Simulation summary

Within r2SCAN+rVV10, Ho2RhCu (P21/m) is found to have a volume per atom of 20.4 A^3/atom.
Within r²SCAN, triclinic Cu3(AsO4)2 (copper arsenate) (P-1) is found to have a volume per atom of 11.9 A^3/atom. Measurements on Cu3(AsO4)2 (P21/c) find a volume of 11.85 Å³/atom (diffraction).
orthorhombic La3AlC3 (Pnma) was studied in r²SCAN, where its volume per atom equals 18.6 A^3/atom.
Within r²SCAN, tetragonal Co6AlGe (P4/mmm) is found to have a volume per atom of 11.3 A^3/atom.